LDA predicts that PbO (space group Fm-3m) has a theoretical energy band gap of 0.00 eV. As measured, PbO (tetragonal alpha-PbO (litharge), P4/nmm) has a band gap of 1.8 eV (single crystal, reflectivity).

SOGGA gives orthorhombic Sc5TiIn6(001) surface (space group Immm) (slab thickness = 6.6 Å) a theoretical energy band gap of 0.00 eV.

mBEEF predicts that tetragonal Ca2AuGa(110) surface (space group P4/mmm) (slab thickness = 10.1 Å) has a theoretical energy band gap of 0.00 eV.

BLYP predicts that LaPtPdGa2 (space group P4/nmm) has a theoretical energy band gap of 0.00 eV.

r2SCAN predicts that Mg2Pd4In3 (space group P-3m1) has a theoretical energy band gap of 0.00 eV.

r2SCAN gives hexagonal VRu3(10-10) surface (space group P63/mmc) (slab thickness = 9.3 Å) a theoretical energy band gap of 0.00 eV.

HSE06 predicts that cubic BAs (space group F-43m) has a theoretical energy band gap of 1.85 eV. Experiment gives BAs (F-43m) a band gap of 1.82 eV (cubic (zinc blende), single crystal, 300 K, UV-visible absorption).

PBEsol predicts that hexagonal Mg3RhAl3Si2(10-10) surface (space group P-62m) (slab thickness = 5.8 Å) has a theoretical energy band gap of 0.00 eV.

LDA gives the (11-20) surface of MgCd3STe3 (space group R3m) (4.5 Å film) a theoretical energy band gap of 2.38 eV.

SCAN+rVV10 gives trigonal SrOs2O6(10-11) surface (space group P-31m) (slab thickness = 10.2 Å) a theoretical energy band gap of 0.00 eV.

vdW-DF3-opt1 predicts that monoclinic CsPdTe (space group C2/m) has a theoretical energy band gap of 0.00 eV.

HISS gives monoclinic Na2ThAg2Se4(001) surface (space group C2/m) (slab thickness = 13.9 Å) a theoretical energy band gap of 2.42 eV.

HISS predicts that monoclinic Rh2Pt4In5Sn3 (space group Pm) has a theoretical energy band gap of 0.00 eV.

LDA predicts that BaSrW2O8 (space group I-4) has a theoretical energy band gap of 4.38 eV.

HSEsol+SOC gives BaCu4P2 (space group C2/m) a theoretical energy band gap of 0.00 eV.

LDA predicts that orthorhombic YCuS2(001) surface (space group P212121) (slab thickness = 12.4 Å) has a theoretical energy band gap of 1.11 eV.